Computed values

With r²SCAN, we obtain for HfZr2N3 in R-3m a density ρ of 9.37 g/cm^3 and a Fermi-level density of states of 0.37 per eV per atom. With r²SCAN+rVV10, we obtain for Cs3S4I9 in P2 a density ρ of 3.77 g/cm^3, an E_compound − E_competing phases of 55 meV atom⁻¹ and a cohesive energy of the solid of 2.39 eV per atom. With r²SCAN with spin-orbit coupling, we obtain for Pb2HfSnO6 in R3 a bandgap computed using r2SCAN with SOC of 3.15 eV. With r²SCAN, we obtain for YScAl2C2O2 in R-3m a formation energy of -1.83 eV per atom. With PBEsol, we obtain for SrTl2 in P63/mmc a λep⟨(ħω)²⟩ of 20 meV² and an ω_log of 6.5 meV. With HSE06, we obtain for MgCuAs in P4/nmm a calculated energy band gap of 0.21 eV. Calculations on potassium aurate in Cmcm with r²SCAN yield a volume of 19.1 Å^3/atom. As measured, KAuO2 (Pmmm) has a volume of 15.75 Å³/atom (diffraction). Calculations on KTaP2O6(P2O7) in P212121 with r²SCAN (remark: without LO-TO splitting) yield a highest optical phonon frequency at Γ of 1349 cm-1. Calculations on GeB4O7 in Pmn21 with r²SCAN yield a magnetic moment of 0.00 μB per atom. With PBEsol, for the best-conducting or the mean polarisation, we obtain for Mg2Pt2B in P4/mbm (wavelength: 633, thickness: 10) a first plasmon energy Ep (best-conducting or mean polarisation) of 12.83 eV. Calculations on Ta2Mo2O11 in R-3m with r²SCAN+rVV10 yield a calculated minimum direct band gap of 3.10 eV. Calculations on Mg3Ag12Cd3Al2 in R32 with r²SCAN yield a formation energy of -0.08 eV per atom. With r²SCAN, we obtain for LiCoAl2 in Fm-3m a volume of 12.3 Å^3/atom. With r²SCAN, we obtain for NaInSn6 in Fm-3m a magnetic moment of 0.00 μB per atom. Calculations on Cu2PSe4 in I-42m with isotropic Eliashberg theory in PBEsol yield an isotropic Eliashberg Tc of 2.6 K. Calculations on ThTeO5 in Immm with an optimally tuned hybrid (PBE-based) yield an optimally tuned short-range exact-exchange fraction of 27.2 % and a quadratic spread of the Wannier function used to tune the functional of 0.95 Å². With r²SCAN, we obtain for LiSrFe4P4 in P4/mmm a volume of 15.0 Å^3/atom. Calculations on NbReSi in P-62m with linear response in PBEsol yield a λe-ph of 0.82. In the lab, it shows an electron–phonon coupling constant of 0.66 (hexagonal ZrNiAl-type, by McMillan's formula, heat capacity and Tc). With r²SCAN+rVV10, we obtain for Rb5Bi4 in C2/m a calculated energy band gap of 0.00 eV. With r²SCAN, we obtain for Sc2NiPt in Fm-3m a volume of 16.7 Å^3/atom. Calculations on LiNbMoO6 in R3 with r²SCAN yield a hydrostatic piezoelectric strain constant of 9.7 pC/N, a minimum principal piezoelectric strain coefficient for a field along the polar axis of 0.4 pC/N, a maximum shear-mode piezoelectric charge coefficient of 299.6 pC/N and a maximum thickness-shear electromechanical coupling coefficient k² of 79.4 %. Calculations on Li4CaSn4Te7 in P21/m with r²SCAN+rVV10 (remark: without LO-TO splitting) yield a highest optical phonon frequency at Γ of 384 cm-1. Calculations on KMoAsO6 in Ima2 (spin polarization neglected) with r²SCAN yield a density ρ of 4.16 g/cm^3 and a cohesive energy of the solid of 4.75 eV per atom. Calculations on Y2C2S in C2/m with PBEsol yield a calculated energy band gap of 0.00 eV.